Formula	Symmetry	experiment	Functional	Remark	Formation energy per atom [eV/atom]
orthorhombic ordered Ga0.25Al0.75N	#31	-	DFT (PBEsol)	-	-1.25
Cs3NaMoWO8	P3m1	-	DFT (PBEsol)	-	-2.18
SrFe2Sb2	P-3m1	-	MS-B86bl	-	-0.16
Ni2CuIn	I4/mmm	-	DFT (PBEsol)	-	-0.09
tetragonal Mn2Nb3Pd	#123	-	DFT (PBEsol)	-	-0.16
orthorhombic AlAs3GaIn2Sb	#25	-	r2SCAN+D3(BJ)	doubtful: it includes the strain energy of another functional's geometry	-0.37
orthorhombic C4MoTa2W	#38	-	DFT (PBEsol)	-	-0.24
monoclinic GaNaSTe	#9	-	DFT (PBEsol)	-	-0.75
tetragonal MgPd6Y	#123	-	SCAN	doubtful: it includes the strain energy of another functional's geometry	-0.69
tetragonal CaLa	#129	-	DFT (LDA)	-	0.03
PNO	P-4	PNO (alloy, I-42d): formation enthalpy = -1.284 eV/atom (298 K, high-temperature solution calorimetry in sodium molybdate melt)	hybrid DFT (HSE06)	doubtful: it includes the strain energy of another functional's geometry	-1.20
tetragonal Au5Y	#123	-	optB88-vdW	-	-0.45